Crystal, Space group, System, experimental value, Functional, Remark, Average volume per atom [Å³/atom]
TiCoGa5, P4/mmm, +2% uniaxial strain along [001], -, rev-vdW-DF2, -, 15
ordered Sn0.5Si0.5C, No. 156, -2.25% (0001) biaxial strain, -, DFT-PBEsol, -, 13
Cu2PdSn, No. 216, -, -, DFT-r2SCAN, -, 15
Pt2Si, I4/mmm, +1% biaxial strain in the (001) plane, unstrained Pt2Si (I4/mmm): volume = 15.49 Å³/atom (diffraction), revPBE, -, 16
wurtzite Si0.5Ge0.5, -, +2.4% (11-20) biaxial strain, -, LAK, -, 23
AgCuPdSn, R3m, -, -, PET-OMAD-S (machine-learned potential), -, 16
CaHoPd2, No. 225, -1.5% (001) biaxial strain, -, DFT-PBEsol, not the ground state, 20
NbWS4, No. 187, -, -, GFN1-xTB (tight binding), -, 17